Calculations on Ga3 In1 P3 Sb1 (space group P3m1) ((11-20) in-plane biaxial strain of -0.8%) with HSE06 yield a V/N of 23.5 Å³ per atom.
With PBEsol, we obtain for Mo2 Nb1 Ru1 (space group Ama2) a V/N of 15.5 Å³ per atom.
Calculations on Ca4 Nb2 Se9 (space group P63/m) with r²SCAN yield a V/N of 28.1 Å³ per atom.
In experiments on unstrained FeSi2 (P4/mmm), the volume is 12.47 Å³/atom (diffraction). With PBEsol, we obtain for tetragonal FeSi2 (under uniaxial strain of +1% in the [001] direction) a V/N of 12.4 Å³ per atom.
Calculations on Al2 Ba3 (space group P-3m1) with WC yield a V/N of 39.3 Å³ per atom.
In experiments on Cu1 Ga1 Se2 (I-42d), the volume is 21.76 Å³/atom (293 K, diffraction). With r2SCAN+D4, we obtain for Cu1 Ga1 Se2 (space group I-42m) a V/N of 23.3 Å³ per atom.
Calculations on ordered In0.25Al0.75N (space group Pm) ((010) in-plane biaxial strain of +1%) with PET-OMAD-S (machine-learned potential) yield a V/N of 11.8 Å³ per atom.
Calculations on Mn1 O6 Sn2 Zn1 (space group R3) with r2SCAN+rVV10 yield a V/N of 11.6 Å³ per atom.
With PBEsol, we obtain for Cd1 Pb4 S5 (space group R-3m) a V/N of 24.4 Å³ per atom.
Calculations on B1 N3 Ti4 (space group Pm-3m) with r²SCAN yield a V/N of 9.9 Å³ per atom.
With PBEsol, we obtain for P3 Pb1 Sb1 Sn2 Zn1 (space group P1) a V/N of 26.7 Å³ per atom.
In experiments on unstrained Ag (P63/mmc), the volume is 18.04 Å³/atom (diffraction). With PBEsol, we obtain for 4H-Ag (space group P63/mmc) (under uniaxial strain of +1.2% in the [11-20] direction) a V/N of 16.7 Å³ per atom.
Measurements on SnS (Pnma) find a volume of 24.54 Å³/atom (diffraction). With optPBE-vdW, we obtain for orthorhombic SnS (space group Pnma) a V/N of 26.2 Å³ per atom.
Calculations on Cd2 Hg1 Se6 Zn3 (space group P3m1) with Stillinger-Weber (force field) yield a V/N of 25.1 Å³ per atom.
Calculations on Al2 C2 Ca1 (space group P-3m1) with r²SCAN yield a V/N of 13.0 Å³ per atom.
Calculations on LaPt5P (space group P4/mmm) with HSE06 yield a V/N of 17.1 Å³ per atom.
With SevenNet-0 (machine-learned potential), we obtain for Lu2 O6 Sc1 Y1 (space group P1) a V/N of 13.8 Å³ per atom.
Calculations on Sb1 Sn7 (space group I-42m) with PBEsol yield a V/N of 27.1 Å³ per atom.
Measurements on TiIr (P4/mmm) find a volume of 15.21 Å³/atom (diffraction). Calculations on tetragonal TiIr with PBEsol yield a V/N of 14.6 Å³ per atom.
Calculations on Au1 Ca1 La1 Pd1 (space group Amm2) with PBEsol yield a V/N of 24.5 Å³ per atom.
Calculations on Ir1 Sr2 (space group Fm-3m) with PBEsol yield a V/N of 30.1 Å³ per atom.
When Sn (Fd-3m) is measured, the volume is 34.19 Å³/atom (diffraction). With PBEsol+D3(BJ), we obtain for alpha-Sn a V/N of 34.0 Å³ per atom.
Calculations on Au5 Lu1 (space group F-43m) with HSEsol yield a V/N of 18.7 Å³ per atom.
Experimentally, Mg1 O3 Ti1 (R-3) has a volume of 10.25 Å³/atom (diffraction). With rigid-ion Morse (force field), we obtain for Mg1 O3 Ti1 (space group C2/m) (remark: doubtful: it relaxed to a cell whose proportions differ from the given one's by over 8%) a V/N of 11.6 Å³ per atom.